Calculated properties

At the PET-OMat-S (machine-learned potential) level, monoclinic SnZrS2Se2 (C2, #5) (uniaxial strain ∥ [010]: -1.5%) shows a volume of 33 Å³ per atom.
According to PBE+U, orthorhombic VZnCsF6 (Imma, #74) has a volume of 17 Å³ per atom.
At the PET-OMat-S (machine-learned potential) level, orthorhombic Ga4In4As7Sb (Amm2, #38) (uniaxial strain ∥ [100]: -1.6%) shows a volume of 27 Å³ per atom.
According to GGA-PBE, hexagonal AlN (P-6m2, #187) (at 3 GPa) has a volume of 9 Å³ per atom. Experiment gives AlN (P63mc) at ambient pressure a volume of 10.43 Å³/atom (diffraction).
At the GGA-PBEsol level, hexagonal NbTa2C3 (P-62c, #190) shows a volume of 12 Å³ per atom.
At the GGA-PBE level, trigonal Zn2CaSb2 (P-3m1, #164) (at 2 GPa) shows a volume of 25 Å³ per atom. Experimentally, Zn2CaSb2 (P-3m1) at ambient pressure has a volume of 25.50 Å³/atom (diffraction).
At the MACE-MPA-0 (machine-learned potential) level, orthorhombic Nb2TaCN2 (Imm2, #44) shows a volume of 11 Å³ per atom.
At the PET-OMat-S (machine-learned potential) level, monoclinic SnZnCu2SSe3 (Cm, #8) shows a volume of 23 Å³ per atom.
At the MACE-MPA-0+D3(BJ) (machine-learned potential) level, tetragonal LuSi2TaO8 (I-4, #82) (under biaxial strain of +2.4% in the (001) plane) shows a volume of 10 Å³ per atom.
At the EAM (force field) level, Co2PtNi2 (R3m) (+1.2% biaxial strain in the (11-20) plane) shows a volume of 12 Å³ per atom.
According to PBE+D3(BJ), HgZnSe2 (P3m1) has a volume of 26 Å³ per atom.
At the SevenNet-0 (machine-learned potential) level, wurtzite CdS (P63mc, #186) (under biaxial strain of +1.5% in the (0001) plane) shows a volume of 27 Å³ per atom. In the lab, unstrained CdS (P63mc) shows a volume of 25.12 Å³/atom (diffraction).